Calculated properties

formula	symmetry	case	method	remark	result	experiment
AsC₂SeV₄	P6̄m2	-	PBEsol	-	N(E) within ~0.2 eV of E_F 0.676 states/eV per atom; isotropic shear modulus μ (Hill approximation) 117.3 GPa; polycrystalline Young's modulus (Hill) 296.6 GPa; single-crystal elastic constant C11 347.4 GPa; single-crystal elastic constant C12 104.7 GPa; single-crystal elastic constant C13 162.9 GPa	-
Heusler AlNi₂Ta	-	(001)-plane biaxial strain: -0.5%	HSE06	-	atomic volume 13.0 A^3/atom	-
Sc4HfCu	P4/mmm	-	PET-OMat-S (machine-learned potential)	-	atomic volume 21.8 A^3/atom	-
GeNi₂SiTi₂	R3m	fixed Ti₂Pt₂GeSi cell	HSE06	-	mean distance to the closest neighbouring atom 2.527 Å; average Ni-site bond length (8 nearest neighbors) 2.550 Å	-
Ca₂GeHg₂Si	P6̄m2	-	HSE06	-	single-crystal elastic constant C33 56.70 GPa; single-crystal elastic constant C44 27.61 GPa; Poisson's ratio (Hill) 0.228; isotropic aggregate V_P 3.793 km s⁻¹; polycrystalline transverse sound velocity 2.251 km s⁻¹; Θ_D (elastic) 256.9 K	-
Ca₃GeO	Imma	-	r2SCAN	-	mass density 3.326 g/cm³; mean distance to the closest neighbouring atom 2.507 Å; a-axis lattice constant 6.647 Å; lattice parameter b 9.404 Å; lattice constant c 6.672 Å; average Ca-site bond length (2 nearest neighbors) 2.363 Å	a = 6.69, b = 9.45, c = 6.69 Å (powder X-ray diffraction, on the paper's own axes)
YCu₂As₂ (yttrium copper arsenide)	P3̄m1	-	HSE06	-	softest optical mode frequency at q = 0 (negative if unstable) 67.86 cm⁻¹	-
Rb₂HfCl₆ (rubidium hafnium chloride)	P3̄m1	fixed Rb₂TiCl₆ cell	r2SCAN	-	calculated E_g (direct) 4.505 eV	-
PdNiTe₄ (palladium nickel telluride)	P2/m	sheared by +6.75% between the [001] and [010] axes	r²SCAN+D3(BJ)	-	softest optical mode frequency at q = 0 (negative if unstable) 66.66 cm⁻¹	-
HfZnGa₂ intermetallic	P4/mmm	-	MACE-MPA-0 (machine-learned potential)	-	formation energy -0.40 eV/atom	-
Nb₂Tl intermetallic	I4/mmm	-	r2SCAN	-	mass density 10.97 g/cm³; mean distance to the closest neighbouring atom 2.883 Å; a-axis lattice constant 3.519 Å; lattice constant c 9.536 Å; average Tl-site bond length (10 nearest neighbors) 3.033 Å	-
Ba3Ca	Fm-3m	-	HSE06	-	N(E) within ~0.2 eV of E_F 1.378 states/eV per atom; mean Fermi velocity ⟨v_F⟩ 2.186 10⁵ m/s	-
ZnGa2SiAs4	I-42m	+2% biaxial strain in the (100) plane	r2SCAN	-	strain-induced change in total energy 6.704 meV atom⁻¹; ⟨σ_∥⟩ (tension positive) 2.368 GPa	-
Ge₂PtSSe₅	Cm	-	rVV10	-	calculated VBM–CBM gap 0.00 eV	-
RuPt₃ intermetallic	Pmmm	-	HSE06	doubtful: it includes the strain energy of another functional's geometry	formation energy 0.02 eV/atom	-
Al4P3As	R3m	at 8 GPa	LAK	-	atomic volume 19.8 A^3/atom	-